compound	symmetry	system	experiment	functional	remark	result
ordered Mg0.75Zn0.25S	Pm-3m	(001) in-plane biaxial strain of -0.75%	-	PBE	doubtful	lowest ω_opt(Γ) (< 0 if imaginary) 19.04 1/cm
stannite-type CFTSe	-	biaxially strained by +1.5% in the (001) plane, cell otherwise fixed	-	PBEsol	-	magnetization M 0.00 μB/atom
Tl3PBr6	Fm-3m	at a pressure of 1.5 GPa	-	PBE	-	calculated band gap E_g 0.28 eV
CrFeNi2P2	P-62m	-	-	PBEsol	doubtful: it includes the strain energy of another functional's geometry	formation energy from the elements -0.56 eV per atom
PtNi2GaAl2	Cmmm	-	-	PBE	-	formation energy from the elements -0.60 eV per atom
SrBrI	P3m1	-	-	LDA	-	bulk modulus B_0 18 GPa
bismuth disulfide	C2/m	biaxially strained by +2% in the (001) plane, cell otherwise fixed	-	PBE+D3(BJ)	-	mean distance to the closest neighbouring atom 2.457 Å; minimum first-shell distance around S 2.061 Å; d_max from S to its first coordination shell 2.853 Å
TeO3	R-3c	at 5 GPa	-	GW (G0W0 from PBE)	-	calculated minimum direct energy gap 2.804 eV
ZrS2	P-3m1	-0.75% biaxial strain in the (0001) plane	-	PET-OMat-S+D3(BJ) (machine-learned potential)	-	energy relative to the unstrained structure 1.129 meV/atom; average in-plane stress (σ_xx + σ_yy)/2 (tensile > 0) -1.112 GPa
Sr2ZrTiO6	P4/mmm	at a pressure of 10 GPa	-	rigid-ion Morse (force field)	without LO-TO splitting	highest phonon wavenumber at q = 0 (without LO–TO splitting) 1053 1/cm
ZnHgAsBr	R3m	-	-	PET-OMAD-S (machine-learned potential)	without LO-TO splitting	highest phonon wavenumber at q = 0 (without LO–TO splitting) 251 1/cm
Ge2SnTiO6	P4mm	-	-	PBEsol	-	mass density 5.271 g/cm^3; mean distance to the closest neighbouring atom 1.974 Å; unit cell dimension a 3.750 Å; c-axis length 9.136 Å; average distance from the Ge site to its first coordination shell 2.679 Å
YAlSi2O7	C2	-	-	r²SCAN	doubtful	directionally averaged hole effective mass (harmonic mean) 2.551 m_e
Ga3AlAs4	Amm2	-4.5% uniaxial strain along [001], other dimensions held	-	PBE	-	mean distance to the closest neighbouring atom 2.453 Å; minimum first-shell distance around Ga 2.458 Å; d_max from Ga to its first coordination shell 2.463 Å
Zr2CN	R-3m	-	-	PET-OMat-S (machine-learned potential)	-	ΔE relative to Fmmm 0.340 meV/atom
rock-salt PbTe	Fm-3m	-2.4% uniaxial strain along [001]	-	r²SCAN	-	energy relative to the unstrained structure 8.261 meV/atom; tension-positive uniaxial stress -3.299 GPa
HgSiN2	P-6m2	-	-	PBE+D3(BJ)	-	unit cell dimension a 3.430 Å; c-axis length 5.732 Å; mass density 7.300 g/cm^3; mean distance to the closest neighbouring atom 1.980 Å
TiZn2	P63/mmc	-	-	PBE	-	formation energy from the elements -0.19 eV per atom
4H-silicon carbide	P63mc	(11-20) in-plane biaxial strain of +0.8%	-	EDIP (force field)	-	energy relative to the unstrained structure 2.032 meV/atom; average in-plane stress (σ_xx + σ_yy)/2 (tensile > 0) 3.878 GPa
cubic SrF2	Fm-3m	at 2 GPa	-	GW (G0W0 from PBE)	-	calculated minimum direct energy gap 10.22 eV
MnFePd2	P4/mmm	-	-	PBEsol	not the ground state; doubtful: it includes the strain energy of another functional's geometry	formation energy from the elements 0.01 eV per atom
nevskite (bismuth monoselenide)	-	(0001) in-plane biaxial strain of -2.4%	-	GFN1-xTB (tight binding)	-	energy relative to the unstrained structure 7.227 meV/atom; average in-plane stress (σ_xx + σ_yy)/2 (tensile > 0) -1.813 GPa
TaW	Cmmm	(100) in-plane biaxial strain of -2.4%	-	PBEsol	-	calculated band gap E_g 0.00 eV
HfTe2	-	sheet, +2% biaxial strain in its plane	-	PW91	without LO-TO splitting	highest phonon wavenumber at q = 0 (without LO–TO splitting) 170 1/cm
Sc5In2GaN8	Cm	-0.75% uniaxial strain along [100]	-	PBEsol	-	directionally averaged hole effective mass (harmonic mean) 0.829 m_e; energy relative to the unstrained structure 0.764 meV/atom; tension-positive uniaxial stress -2.671 GPa
SrPbGe2O6	P4/mmm	[001] axis strained uniaxially by +1.5%	-	SevenNet-0 (machine-learned potential)	-	atomic volume 11.7 A^3/atom
In4GaAlP6	Pm	+3% uniaxial strain along [100], other dimensions held	-	PBE	-	energy relative to the unstrained structure 7.818 meV/atom; tension-positive uniaxial stress 3.386 GPa
HfTiV4H8	I-4	at 16 GPa	-	PET-OMAD-S (machine-learned potential)	-	atomic volume 7.0 A^3/atom
antiferrodistortive strontium titanate	-	-	volume 11.84 Å³/atom (diffraction)	PBEsol	-	atomic volume 11.8 A^3/atom
Ca2LaFeO6	R-3	-	-	PBE	-	atomic volume 13.5 A^3/atom
ordered In0.125Ga0.875Se	P3m1	-	-	optB88-vdW	doubtful: it includes the strain energy of another functional's geometry	formation energy from the elements -0.56 eV per atom
rock-salt ZrN	Fm-3m	-	bulk modulus 216 GPa (single crystal, from measured single-crystal elastic constants)	PBE	-	bulk modulus B_0 250 GPa